Simulation summary

Q: What does r2SCAN give for NiAuBi2 in P-3m1 (remark: doubtful: differences from other cells or methods may come from unequal k-meshes, smearings or other settings; without LO-TO splitting)?
A: The highest zone-center phonon frequency is 171 cm⁻¹.

Task: estimate the PBEsol result for BaIr2P2 in I4/mmm (on the lattice of BaIr2As2).
Answer: resistivity times mean free path, ρλ (along c) 15.13 10⁻¹⁶ Ω m²

Task: estimate the SCAN result for BaAsSi in P-6m2.
Answer: volume 27.7 Å³ per atom

Task: estimate the SevenNet-0 (machine-learned potential) result for BaMgAu2Sn in I-4m2.
Answer: formation energy -0.67 eV per atom

Q: What does PBEsol give for W4MoC4 in I4/m (on the lattice of Ta4MoC4) (remark: without LO-TO splitting)?
A: The highest zone-center phonon frequency is 717 cm⁻¹.

Experimentally, MgGa2 (P63/mmc) has a volume of 19.01 Å³/atom (diffraction).
Task: estimate the optB88-vdW result for MgGa2 in P6/mmm.
Answer: volume 18.9 Å³ per atom

Task: estimate the mBEEF result for Ba2GaAl in R3m (+3% biaxial strain in the (0001) plane) (remark: doubtful).
Answer: mean Fermi velocity 2.504 10⁵ m/s

Q: What does r2SCAN give for Sr2Al2O5 in C2/m?
A: The computed smallest direct gap is 4.770 eV.